Task: estimate the r²SCAN+D3(BJ) result for rhombohedral Se (R3̄) (under 4.5 GPa pressure).
Answer: V/N 23 Å^3/atom
Experimentally, Se (R-3) at ambient pressure has a volume of 27.51 Å³/atom (diffraction).

Task: estimate the r2SCAN result for Ba1 Mo1 O6 P1 (P312).
Answer: crystal density 4.860 g cm⁻³, mean nearest-neighbour (NN) spacing 1.855 Å, lattice parameter along the a axis 5.009 Å, unit-cell edge length c 5.664 Å and average distance from the P site to its 6 nearest neighbors 1.719 Å

Q: What does MEAM (force field) give for L12 PtCu₃?
A: The V/N is 13 Å^3/atom.

Task: estimate the r²SCAN+D3(BJ) result for C₆H₈O₄ (P1) ((010) biaxial strain, ε_∥ = +3.6%, ε_⊥ = 0) (remark: doubtful).
Answer: electron effective mass 3.05 m_0

Q: What does r²SCAN+D3(BJ) give for C₆H₁₄P₄O₄Te₂ (P1̄)?
A: The m_h* (harmonic average over directions) is 2.128 m_0.

Task: estimate the PBEsol result for Co5 Nb4 Ni3 (Pm).
Answer: N(E) within ~0.4 eV of E_F 1.422 states/eV per atom

Task: estimate the PBEsol result for C7 Si4 Ti3 (R3m) (under 4.5 GPa pressure).
Answer: calculated bandgap 0.8 eV

Task: estimate the r2SCAN result for Co1 Ni6 Pt1 Si8 (Pm).
Answer: formation energy -0.5 eV atom⁻¹

Q: What does PBEsol give for Pb1 Se1 Te1 Zn1 (P2/m)?
A: The formation energy is -0.3 eV atom⁻¹.

Task: estimate the HSE06 result for Cd2 Hg3 S5 (R3m) (under uniaxial strain of +2.4% in the [11̄00] direction, other dimensions fixed).
Answer: calculated bandgap 0.9 eV

Q: What does HSE06 give for Cu1 Hf1 Nb2 (P4/mmm) (remark: doubtful: it includes the strain energy of another functional's geometry)?
A: The formation energy is 0.1 eV atom⁻¹.

Q: What does PBEsol give for monoclinic Nb₆C₅?
A: The V/N is 12 Å^3/atom.
When it is measured, the volume is 12.00 Å³/atom (diffraction).

Task: estimate the LAK result for C6 Ge1 Pb6 Sn1 (R3m) (remark: doubtful: it includes the strain energy of another functional's geometry).
Answer: formation energy 1.3 eV atom⁻¹

Q: What does mBJ give for Ba4Al6O12Se (I-43m)?
A: The electron effective mass is 0.50 m_0.

Task: estimate the WC result for Re2 S5 Te3 W2 (P3m1) (biaxial ε_∥ = +2%, (0001) plane).
Answer: N(E) within ~0.4 eV of E_F 0.419 states/eV per atom

Q: What does GAM give for HfTi2SiO8 (Pmmn)?
A: The calculated minimum direct energy gap is 1.638 eV.

Q: What does HSE06+D3(BJ) give for C₁₆H₁₄IN₃S₂ (P1) (remark: doubtful)?
A: The m_h* (harmonic average over directions) is 8.172 m_0.

Task: estimate the PET-OMAD-S (machine-learned potential) result for In1 Mg1 Pd6 (P4/mmm).
Answer: V/N 15 Å^3/atom

Q: What does r²SCAN+D3(BJ) give for Cl6 Pt1 S2 (P1̄) (under 1 GPa pressure) (remark: doubtful)?
A: The m_h* (harmonic average over directions) is 2.341 m_0.

Q: What does HSE06 give for As1 Be1 Cs4 P1 (R3m)?
A: The lattice parameter along the a axis is 6.167 Å, the unit-cell edge length c is 26.97 Å, the crystal density is 3.625 g cm⁻³ and the mean nearest-neighbour (NN) spacing is 2.948 Å.

Task: estimate the LDA result for AgScSeTe (R3m).
Answer: minimum optical phonon frequency ω_min at the Γ point (imaginary modes negative) 69.01 cm⁻¹

Q: What does vdW-DF2 give for TiNbSe2Te2 (C2/m)?
A: The V/N is 28 Å^3/atom.

Task: estimate the rev-vdW-DF2 result for I2 La2 Pb1 (R3̄m) (biaxial ε_∥ = +0.5%, (001) plane) (remark: doubtful: the gap is so narrow that the bands may be inverted).
Answer: electron effective mass 0.34 m_0

Q: What does TPSS give for Zr2MoSi2 (P4/mbm)?
A: The reflectance (589 nm) is 54.13 %, the optical constant n at 589 nm is 3.761, the imaginary refractive index (589 nm) is 3.183, the optical constant n at 193 nm is 2.290 and the imaginary refractive index (193 nm) is 2.493.